Within r2SCAN+D3(BJ), orthorhombic InSbS3 (Pmn2_1) (remark: without LO-TO splitting) is found to have a highest optical phonon frequency at Γ of 349 cm-1.

Within DFT-PBEsol, cubic IrPS (P2_13) (under uniaxial strain of +3.6% in the [001] direction) (remark: without LO-TO splitting) is found to have a highest optical phonon frequency at Γ of 462 cm-1.

Within DFT-PBEsol, Fe5Ni (P4/mmm) (+3% uniaxial strain along [001], other dimensions held) (remark: not the ground state; without LO-TO splitting) is found to have a highest optical phonon frequency at Γ of 304 cm-1.

As measured, ZrC (Fm-3m) has a zone-centre TO phonon of 13 THz (zone-centre optical mode, TO and LO not distinguished). Within PET-OMat-S (machine-learned potential), rock-salt ZrC (Fm-3m) (remark: without LO-TO splitting) is found to have a highest optical phonon frequency at Γ of 360 cm-1.

Within DFT-r2SCAN, tetragonal AuPbTeF (P4/nmm) (6 GPa) (remark: without LO-TO splitting) is found to have a highest optical phonon frequency at Γ of 245 cm-1.

Within DFT-PBEsol, Al4GeO8 (C2/m) (remark: without LO-TO splitting) is found to have a highest optical phonon frequency at Γ of 877 cm-1.

Within DFT-r2SCAN, orthorhombic Cd3S2Se (Immm) (remark: without LO-TO splitting) is found to have a highest optical phonon frequency at Γ of 242 cm-1.

tetragonal In2Ga5Sb7 (I-4m2) was studied in PET-OMAD-S (machine-learned potential) (remark: without LO-TO splitting), where its highest optical phonon frequency at Γ equals 213 cm-1.

Within PET-OMat-S (machine-learned potential), hexagonal TaW2ReP4 (P-6m2) (remark: without LO-TO splitting) is found to have a highest optical phonon frequency at Γ of 456 cm-1.

Hg2Zn3Se5 (R3m) was studied in DFT-r2SCAN (remark: without LO-TO splitting), where its highest optical phonon frequency at Γ equals 231 cm-1.

Within DFT-PBEsol, monoclinic YCuIn (C2/m) (remark: without LO-TO splitting) is found to have a highest optical phonon frequency at Γ of 196 cm-1.

hexagonal Cu3Sn (P6_3/mmc) (under biaxial strain of -1% in the (0001) plane) was studied in PET-OMAD-S (machine-learned potential) (remark: without LO-TO splitting), where its highest optical phonon frequency at Γ equals 211 cm-1.

Within DFT-r2SCAN, Hg2STe (I-42d) (remark: without LO-TO splitting) is found to have a highest optical phonon frequency at Γ of 247 cm-1.

Experimentally, GdInO3 (P63cm) has a highest zone-centre phonon of 607 cm⁻¹ (powder, Raman scattering). rhombohedral GdInO3 (R-3c) was studied in DFT-PBEsol (remark: without LO-TO splitting), where its highest optical phonon frequency at Γ equals 629 cm-1.

Within PET-OMAD-S (machine-learned potential), orthorhombic MgLu2O4 (Imma) (remark: without LO-TO splitting) is found to have a highest optical phonon frequency at Γ of 607 cm-1.

Within DFT-PBEsol, tetragonal AgCuPS4 (I-4) (under biaxial strain of -1.5% in the (001) plane) (remark: without LO-TO splitting) is found to have a highest optical phonon frequency at Γ of 525 cm-1.

Within DFT-r2SCAN, monoclinic Cd3Zn3S2Te4 (Cm) (under biaxial strain of +1% in the (001) plane) (remark: without LO-TO splitting) is found to have a highest optical phonon frequency at Γ of 271 cm-1.

Within PET-MAD-S 1.6+D3(BJ) (machine-learned potential), Fr2CuAgTiSe4 (C222) (on the lattice of Fr2CuAgTiTe4) (remark: without LO-TO splitting) is found to have a highest optical phonon frequency at Γ of 296 cm-1.

Within DFT-PBEsol, trigonal Zn2C (P-3m1) (remark: without LO-TO splitting) is found to have a highest optical phonon frequency at Γ of 444 cm-1.

Within DFT-PBEsol, monoclinic AgCuGa2Te3S (Cm) (under biaxial strain of -1.5% in the (001) plane) (remark: without LO-TO splitting) is found to have a highest optical phonon frequency at Γ of 314 cm-1.

Within HSE06+D3, CuAu-ordered CuAlSe2 (uniaxial ε_[110] = +1.6%, ε_⊥ = 0) (remark: without LO-TO splitting) is found to have a highest optical phonon frequency at Γ of 380 cm-1.

Within DFT-PBEsol, hexagonal HfAuAl (P6_3/mmc) (fixed NbAuAl cell) (remark: without LO-TO splitting) is found to have a highest optical phonon frequency at Γ of 346 cm-1.

Within DFT-PBEsol, tetragonal SrAl2Te4 (I422) (remark: without LO-TO splitting) is found to have a highest optical phonon frequency at Γ of 342 cm-1.

Within DFT-r2SCAN, cubic Fe2CoGa (F-43m) (remark: without LO-TO splitting) is found to have a highest optical phonon frequency at Γ of 280 cm-1.

Within DFT-r2SCAN, In2PAs (R3m) (remark: without LO-TO splitting) is found to have a highest optical phonon frequency at Γ of 325 cm-1.

Within BEEF-vdW, cubic PtCu (Pm-3m) (remark: without LO-TO splitting) is found to have a highest optical phonon frequency at Γ of 198 cm-1.

As4S5 (P21/m) was studied in HSE06+D3(BJ) (remark: without LO-TO splitting), where its highest optical phonon frequency at Γ equals 401 cm-1.

trigonal AgAlSe2 (P3m1) (under uniaxial strain of +1.5% in the [1-100] direction) was studied in DFT-PBEsol (remark: without LO-TO splitting), where its highest optical phonon frequency at Γ equals 357 cm-1.

monoclinic La4NiPt3Si4 (C2) (0.5 GPa) was studied in MACE-MPA-0 (machine-learned potential) (remark: without LO-TO splitting), where its highest optical phonon frequency at Γ equals 296 cm-1.

Within DFT-PBEsol, tetragonal LaNiGa5 (P4/mmm) (remark: without LO-TO splitting) is found to have a highest optical phonon frequency at Γ of 220 cm-1.

Within DFT-PBEsol, NaSnH (Ama2) (remark: without LO-TO splitting) is found to have a highest optical phonon frequency at Γ of 1296 cm-1.

tetragonal Sc3CoPd2 (P4/mmm) was studied in SevenNet-0 (machine-learned potential) (remark: without LO-TO splitting), where its highest optical phonon frequency at Γ equals 194 cm-1.